Computed values

tetragonal Cr3Re4 (No. 139); DFT (PBEsol); atomic volume 13.2 Å^3/atom
PI5 (P4/nmm); BEEF-vdW (remark: doubtful: it relaxed to a cell whose proportions differ from the given one's by over 8%); atomic volume 46.8 Å^3/atom
monoclinic Fe6PtPd (No. 12), P4/mmm-ordered; MACE-MPA-0 (machine-learned potential); atomic volume 13.0 Å^3/atom
monoclinic Gd6GeTe3Se2 (No. 12); HISS (remark: not the ground state); atomic volume 27.7 Å^3/atom
monoclinic Sb2B2PAs3 (No. 8); r2SCAN meta-GGA; atomic volume 21.1 Å^3/atom
monoclinic In2Ga4Te5Se (No. 8), (010)-plane biaxial strain: -1.5%; rev-vdW-DF2; atomic volume 30.6 Å^3/atom
cubic WCo3 (No. 223), NM calculation; DFT (PBEsol); atomic volume 11.5 Å^3/atom [experimental value: WCo3 (P63/mmc): volume = 11.69 Å³/atom (diffraction)]
MgZnO2 (Pna21); r2SCAN meta-GGA; atomic volume 11.8 Å^3/atom